DFT results

[PET-OMat-S (machine-learned potential)] Mn3Ge (space group I4/mmm, no. 139): ΔEf = -0.12 eV atom⁻¹
[LDA] Sc2FeCo3 (space group R-3m, no. 166) (remark: doubtful): ΔEf = -0.42 eV atom⁻¹
[mBEEF] HfZrV2N4 (space group P3m1, no. 156) (remark: doubtful: it includes the strain energy of another functional's geometry): ΔEf = -1.04 eV atom⁻¹
[LDA] BiTaO4 (space group P2/c, no. 13) (remark: doubtful: it includes the strain energy of another functional's geometry): ΔEf = -2.54 eV atom⁻¹
[LDA] Sr2PbO4 (space group I4/mmm, no. 139) (remark: doubtful: it includes the strain energy of another functional's geometry): ΔEf = -2.27 eV atom⁻¹; vs expt.: Sr2PbO4 (Pbam): formation enthalpy -1565 kJ/mol (powder, 298.15 K, isoperibol solution calorimetry in 6M HCl)
[PET-MAD-S 1.6 (machine-learned potential)] ZrGe3 (space group Cmcm, no. 63): ΔEf = -0.36 eV atom⁻¹
[r2SCAN-L] CoPtAs (space group P4/nmm, no. 129): ΔEf = -0.12 eV atom⁻¹
[OFR2] C2H5N3S3 (space group Cc) (remark: doubtful: it includes the strain energy of another functional's geometry): ΔEf = 0.01 eV atom⁻¹
[GGA-PBEsol] Mn4Pt2LiCu (space group C222, no. 21): ΔEf = -0.18 eV atom⁻¹
[r²SCAN] Mo3VTe8 (space group Pmm2, no. 25) (remark: doubtful: it includes the strain energy of another functional's geometry): ΔEf = -0.31 eV atom⁻¹
[r²SCAN] MgHg4S5 (space group P3m1, no. 156), P3m1 ordering, 10% unlike pairs (remark: doubtful: two programs disagree under PBEsol): ΔEf = -0.48 eV atom⁻¹
[AM05] TiPd (space group P4/nmm) (remark: doubtful: it includes the strain energy of another functional's geometry): ΔEf = -0.53 eV atom⁻¹
[PBEsol+D3] K2Ge2Se5 (space group P2_1/c, no. 14) (remark: doubtful: it includes the strain energy of another functional's geometry): ΔEf = -0.66 eV atom⁻¹
[r²SCAN] SrAu2Zn2 (space group P4/nmm): ΔEf = -0.55 eV atom⁻¹
[BLYP] Mg4SSe2Te (space group C2, no. 5) (remark: doubtful: it includes the strain energy of another functional's geometry): ΔEf = -1.38 eV atom⁻¹
[GGA-PBEsol] NaZr2Cl6 (space group P-31m, no. 162): ΔEf = -1.71 eV atom⁻¹
[PET-OMat-S (machine-learned potential)] LaCuCoP2 (space group I-4m2, no. 119): ΔEf = -0.82 eV atom⁻¹
[GGA-PBEsol] IrCo2PdGa4 (space group C2/m, no. 12), C2/m atomic arrangement: ΔEf = -0.36 eV atom⁻¹
[r2SCAN+D3(BJ)] C20H13Br2Sb (space group P-1, no. 2): ΔEf = 0.02 eV atom⁻¹
[r²SCAN] PdGa6 (space group P4/mmm): ΔEf = -0.06 eV atom⁻¹
[MS2] Rb3CoH6 (space group Fm-3m, no. 225): ΔEf = -0.30 eV atom⁻¹
[LDA] HfSi (space group Fm-3m, no. 225): ΔEf = -0.61 eV atom⁻¹; vs expt.: HfSi (Pnma): formation enthalpy -34 kcal/mol (298 K, listed as formation energy)
[r2SCAN+D3(BJ)] GaSe (space group Fm-3m): ΔEf = -0.41 eV atom⁻¹; vs expt.: GaSe (phase not stated): formation enthalpy -146.4 kJ/mol (298 K)
[BEEF-vdW] Sr3Ga2As4 (space group C2/m) (remark: doubtful: it includes the strain energy of another functional's geometry): ΔEf = -0.83 eV atom⁻¹